Computed values

When Ni3AgN in Pm-3m is calculated with DFT (r2SCAN), the formation enthalpy is 0.01 eV per atom.

When the (100) surface of Nb6 Pd1 Rh1 in Pm-3 is calculated with DFT (r2SCAN), the surface energy γ is 2.54 J m⁻².

When Mg5 O6 V1 in C2/m is calculated with hybrid DFT (HSE06), the computed energy band gap is 3.31 eV.

We ran hybrid DFT (HSE06) on Ca1 O6 Sr1 Ti2 in Cmcm and found that its atomic volume is 11.5 A^3/atom.

We ran DFT (r2SCAN) on Cd3BeTe4 in P-43m (temperature: 300) and found that its phonon thermal conductivity along the c axis at room temperature from r2SCAN Boltzmann transport calculations is 4.69 W/(m K).

When Y4PtZn in F-43m is calculated with DFT (r2SCAN), the atomic volume is 25.8 A^3/atom.

When In1 N1 O1 Zn1 in Pca21 is calculated with r2SCAN+rVV10, the formation enthalpy is -0.88 eV per atom.

We ran phonons alone in PBEsol, at 300 K on Ho1 Pt1 in Cmcm and found that its electron mean free path at room temperature is 9.0 nm.

When the (110) surface of Fe3Co7 in P4/mmm is calculated with r2SCAN+rVV10, the work function φ is 5.00 eV.

When Au1 Cd1 Cu1 Se4 Si1 in I-4 is calculated with DFT (r2SCAN), the ρ is 6.28 g/cm3, the formation energy with respect to competing phases is 74 meV atom⁻¹ and the cohesion energy is 3.27 eV per atom.

When the (211) surface of B2 TiAl in Pm-3m is calculated with DFT (r2SCAN), the surface energy γ is 1.67 J m⁻².

We ran DFT (r2SCAN) on K2 Mn1 Te2 in Ibam and found that its atomic volume is 36.4 A^3/atom. Measurements on it find a volume of 36.25 Å³/atom (diffraction).

We ran DFT (r2SCAN) on the (110) surface of tetragonal TlSe in I4/mcm and found that its E_vac − E_VBM is 4.61 eV.

When Ca2Nb2O7 in C2/m is calculated with DFT (r2SCAN), the incompressibility is 92 GPa.

We ran hybrid DFT (HSE06) on Al1 B1 Cu2 Se4 in I-4 and found that its atomic volume is 19.4 A^3/atom.

We ran DFT (r2SCAN) on the (30-1) surface of Ca5Cu2 in C2/c and found that its work function φ is 2.83 eV.

When Ti3ZnN in Cmcm is calculated with DFT (r2SCAN), the electrical resistivity of a square nanowire 8 nm wide at room temperature (r2SCAN, with any SOC correction) is 28.9 μΩ cm, the τ_Drude (300 K, r2SCAN, SOC-corrected where applicable) is 10.5 fs, the r2SCAN Ziman electron-phonon resistivity at 77 K, SOC-corrected where applicable is 4.48 μΩ cm, the r²SCAN intraband plasma frequency with spin-orbit coupling correction, if any is 3.25 eV, the relative increase in electron-phonon resistivity with temperature at room temperature in r²SCAN (spin-orbit correction included, if any) is 0.401 % per K and the resistivity anisotropy ρ_max/ρ_min is 6.02.

We ran DFT (r2SCAN) on the (110) surface of Fe1 Ga2 Pt5 in Cmmm and found that its work function φ is 4.79 eV.

We ran DFT (r2SCAN) on the (011) surface of Fe13 Pb2 in P-1 and found that its surface energy γ is 1.42 J m⁻².

We ran r2SCAN, for the best-conducting or the mean polarisation on Ag1 Ir1 Nd2 in P21/m (remark: above a zero of ε1 at 1.61 eV that is too damped to count) and found that its energy of the first plasmon for the polarisation of highest conductivity or averaged over polarisations is 11.92 eV.

When the (111) surface of Pd7 Te1 in Fm-3m is calculated with DFT (r2SCAN), the surface energy γ is 1.16 J m⁻².

When the (110) surface of Ba3Bi5O12 in Ia-3d is calculated with DFT (r2SCAN), the work function φ is 3.82 eV.

We ran r2SCAN+rVV10 on the (100) surface of antiperovskite La3InO in Pm-3m and found that its surface energy γ is 1.07 J m⁻².

When Bi4 S3 Te3 in R3m is calculated with rev-vdW-DF2, the computed energy band gap is 0.33 eV. Experiment gives Bi2Te1.5S1.5 (alloy, R-3m) a band gap of 0.2 eV (ARPES at 10-80 K).

When Nb1 Sn1 Ti2 in Cmcm is calculated with DFT (r2SCAN), the atomic volume is 18.0 A^3/atom.

When the (20-1) surface of Cl2 S3 Tl8 in C2/m is calculated with r2SCAN+rVV10, the surface energy γ is 0.27 J m⁻².

We ran DFT (r2SCAN) on Pd7Sb in Fm-3m and found that its magnetic moment is 0.00 Bohr magnetons per atom.

When BaSbTe3 in P212121 is calculated with r2SCAN+rVV10, the incompressibility is 28 GPa.

When the (221) surface of F9 K5 Th1 in Cmc21 is calculated with r2SCAN+rVV10 (remark: perhaps lowered by a distortion), the surface energy γ is 0.53 J m⁻².

When Cr1 Nb1 V1 in Imma is calculated with DFT (r2SCAN), the shear modulus is 83 GPa and the Young's modulus is 218 GPa.

When Fe5 Ga2 Si1 in R-3m (j: 0.3, double counting: fixed, bands: r2scan, kelvin: 600) is calculated with r2SCAN+DMFT at 600 K with J = 0.3 eV and a fixed double counting, the resistivity change with the assumed scattering rate scaled by 0.1 is 71 %.

We ran DFT (r2SCAN) on Cu1 Ga1 S1 Te1 in I212121 and found that its shear modulus is 31 GPa and its Young's modulus is 81 GPa.